Computed values

HSE06@PBE gives Zn$_2$SSe [Cm, #8] (+1% biaxial strain in the (100) plane) a computed minimum direct energy gap of 2.715 eV.
RPBE gives a sheet of InTe a computed minimum direct energy gap of 1.555 eV.
GW (G₀W₀@PBE) predicts that BN [Fmm2, #42] (-1.2% biaxial strain in the (010) plane) has a computed minimum direct energy gap of 6.344 eV. In the lab, BN (hexagonal (h-BN), P63/mmc) shows a smallest direct gap of 6.45 eV (film, doped, 300 K, photocurrent excitation spectroscopy).
LDA predicts that AlBN$_2$ [P$\bar{4}$m2, #115] has a computed minimum direct energy gap of 2.950 eV.
GW (G₀W₀@PBE) gives BC$_2$N [P222$_1$, #17] (+2% uniaxial strain along [001], other dimensions held) a computed minimum direct energy gap of 3.672 eV.
PBE0@PBE gives Al$_3$As$_2$Sb [P3m1, #156] (+1.5% uniaxial strain along [1-100], other dimensions held) a computed minimum direct energy gap of 1.588 eV.
SCAN predicts that Sc$_3$CuS$_3$Te$_2$ [P$\bar{6}$2m, #189] has a computed minimum direct energy gap of 1.467 eV.
rev-vdW-DF2 gives Ba$_3$ZrHf$_2$O$_9$ [P4/mmm, #123] (+1% biaxial strain in the (001) plane) a computed minimum direct energy gap of 3.494 eV.